Computed values

[PET-MAD-S 1.6 (machine-learned potential)] FK₂N₂ [C2/m, #12] (remark: without LO-TO splitting): highest Γ-point phonon frequency = 1948 1/cm
[PBEsol] AsB₄P₃ [P3m1, #156], +2.4% shear strain between [11-20] and [1-100] (remark: without LO-TO splitting): highest Γ-point phonon frequency = 787 1/cm
[HSE06] Al₂TaZn [P4/mmm, #123] (remark: without LO-TO splitting): highest Γ-point phonon frequency = 336 1/cm
[r²SCAN] BN₂Sc [R3m, #160] (remark: without LO-TO splitting): highest Γ-point phonon frequency = 1003 1/cm
[PBEsol] B3 aluminum arsenide, -1% biaxial strain in the (001) plane (remark: without LO-TO splitting): highest Γ-point phonon frequency = 359 1/cm; vs observed: unstrained AlAs (zinc blende, F-43m): highest zone-centre phonon = 363 cm⁻¹ (Raman)
[MACE-MPA-0 (machine-learned potential)] Zn2PbSe4 [I-4] (remark: without LO-TO splitting): highest Γ-point phonon frequency = 195 1/cm
[BEEF-vdW] AlLiNiSc [F-43m, #216] (remark: without LO-TO splitting): highest Γ-point phonon frequency = 473 1/cm
[r²SCAN] neptunium triiodide (NpI₃) [P6₃/m, #176] (remark: not the ground state; doubtful; without LO-TO splitting): highest Γ-point phonon frequency = 117 1/cm
[PET-OMAD-S (machine-learned potential)] BaBi₄CaZn₂ [Imma, #74] (remark: without LO-TO splitting): highest Γ-point phonon frequency = 159 1/cm
[rVV10] MoSe₆VW [P3m1, #156] (remark: without LO-TO splitting): highest Γ-point phonon frequency = 327 1/cm
[MACE-MPA-0 (machine-learned potential)] AsB₄Ga₂Sb₅ [Pmm2, #25] (remark: without LO-TO splitting): highest Γ-point phonon frequency = 465 1/cm
[MACE-MPA-0 (machine-learned potential)] Ge₅Pb₃ [R3m, #160] (remark: without LO-TO splitting): highest Γ-point phonon frequency = 263 1/cm